DFT results

- Mn2NaF7 in Cmmm: PBE+U maximum atom-resolved spin moment 3.850 Bohr magnetons
- Al2BiScO6 in P-3m1: DFT (PBE) (remark: doubtful: it includes the strain energy of another functional's geometry) E_f -2.5 eV atom⁻¹
- NiO, sheet, on the lattice of SnO: WC (remark: doubtful: the cell isn't fully relaxed) mean density of states in a window of roughly ±0.2 eV centred on EF 1.592 states/eV per atom, spin polarisation near the Fermi level -10.39 %, maximum atom-resolved spin moment 1.025 Bohr magnetons
- ZrSnO3 in R3m: PBE+D3(BJ)-ATM static k value 27
- Sr4ZrO6 in R-3c: rigid-ion Morse (force field) GH 33.13 GPa, modulus of elasticity (Hill average) 86.41 GPa, single-crystal elastic constant C11 102.5 GPa, single-crystal elastic constant C12 59.64 GPa, single-crystal elastic constant C13 43.66 GPa, single-crystal elastic constant C33 170.7 GPa
- CdCaGeP2 in P6_3mc, +1% uniaxial strain parallel to [11-20]: SevenNet-l3i5 (machine-learned potential) lowest zone-center optical phonon frequency (negative if imaginary) 21.07 cm^-1
- TiHfPbMgO6 in Amm2, under 6 GPa: HSE06 hybrid DFT computed lowest direct band-gap energy E_dir 4.040 eV
- β-tin nitride in P6_3/m: DFT (PBE) bulk modulus B 107 GPa [experiment: Sn3N4 (γ, spinel, Fd-3m): bulk modulus = 149 GPa (equation of state)]
- tetragonal Ruddlesden-Popper Hf2Sr3O7, +2% uniaxial strain parallel to [110]: DFT (PBEsol) strain averaged over the two transverse directions -0.550 %
- mercurous iodide (HgI) in F-43m: rSCAN mean density of states in a window of roughly ±0.2 eV centred on EF 0.805 states/eV per atom, ⟨vF⟩ 3.687 10⁵ m/s
- Mn3Sr2Ba2O10 in I4/mmm: r2SCAN meta-GGA maximum atom-resolved spin moment 2.940 Bohr magnetons
- HfTiO4 in P-4m2: DFT (PBE) a-axis lattice constant 3.510 Å, c lattice constant 5.232 Å, crystal density 7.478 g/cm^3, mean nearest-neighbour distance 1.994 Å [experiment: HfTiO4 (Pbcn): density = 7.21 g/cm³]
- disilicon dinitride oxide (Si2N2O) in Cmc2_1, biaxially strained by -3% in the (010) plane: HSE06 hybrid DFT computed lowest direct band-gap energy E_dir 6.951 eV
- CuBiSeO in P4/nmm, -3% (110) biaxial strain, out-of-plane dimension fixed: r2SCAN meta-GGA (remark: doubtful) electron effective mass 0.24 m_e
- WC-type vanadium nitride in P-6m2, +3% [1-100] uniaxial strain, lateral dimensions fixed: DFT-LDA (remark: without LO-TO splitting) ω_max(Γ) 603 cm^-1
- rutile GeO2 in P42/mnm, -1.6% uniaxial strain along [100]: DFT (PBE) (remark: without LO-TO splitting) ω_max(Γ) 794 cm^-1 [experiment: unstrained GeO2 (rutile, P42/mnm): highest zone-centre phonon = 870 cm⁻¹ (single crystal, nonpolarized backscattering Raman)]
- W2HfTaN4 in Pmm2, ordering with Pmm2 symmetry, 44% of pairs unlike: PET-MAD-S 1.6 (machine-learned potential) volume 11 Å3/atom
- NbHfO4 in P-4m2, +3.6% uniaxial strain parallel to [001]: DFT (PBEsol) strain averaged over the two transverse directions -0.409 %
- germanium nitride (Ge3N4) in I-43d: PBE0@PBE computed bandgap energy 4.1 eV
- InAlN2 in R-3m, keeping the ScInN2 lattice: DFT (PBEsol) computed bandgap energy 0.8 eV [experiment: Al0.5In0.5N (alloy, wurtzite, P63mc): optical gap = 2.56 eV (film, sputtered on sapphire, degenerate n-type 10^20-10^21 cm-3, Burstein-Moss shifted)]
- niobium-tin (Nb3Sn) in Pm-3m, shear strain of +1.2% between the [001] and [110] directions: DFT (PBE) mean density of states in a window of roughly ±0.2 eV centred on EF 1.041 states/eV per atom, E_strain 0.597 meV per atom, shearing stress 0.843 GPa
- Ge3C in R3m: GFN1-xTB (tight binding) volume 19 Å3/atom
- Ni3MnLi4O8 in R-3m: PBE+U E_f -1.7 eV atom⁻¹
- CdSc in Pm-3m, keeping the AuCd lattice: DFT (PBEsol) (remark: without LO-TO splitting) ω_max(Γ) 226 cm^-1
- IrPtCu9Al in Imm2: MACE-MPA-0 (machine-learned potential) bulk modulus B 149 GPa
- tungsten disulfide (WS2), two-dimensional crystal, uniaxially strained in-plane by +2%, normal to a shortest lattice vector, remaining dimensions unchanged: Stillinger-Weber (force field) (remark: without LO-TO splitting) ω_max(Γ) 486 cm^-1
- TiN in Fm-3m, on the lattice of HfN: r2SCAN meta-GGA mean density of states in a window of roughly ±0.2 eV centred on EF 0.544 states/eV per atom, ⟨vF⟩ 5.874 10⁵ m/s
- VW3S5Se3 in P3m1: r2SCAN meta-GGA net spin moment 0.1 μB per atom
- Al2InN3 in P3m1, +3% [11-20] uniaxial strain, lateral dimensions fixed: DFT (PBE) (remark: without LO-TO splitting) ω_max(Γ) 741 cm^-1
- Al3Ag2 in P-3m1, -1.5% uniaxial strain parallel to [0001]: DFT (PBE) volume 18 Å3/atom
- TaZr2TiSi4 in Pmm2: DFT (PBEsol) mean density of states in a window of roughly ±0.2 eV centred on EF 0.572 states/eV per atom
- AlGa3P4 in P-4m2, keeping the Ga3AlAs4 lattice: DFT (PBE) mean nearest-neighbour distance 2.485 Å, average distance from the P site to its 4 nearest neighbors 2.487 Å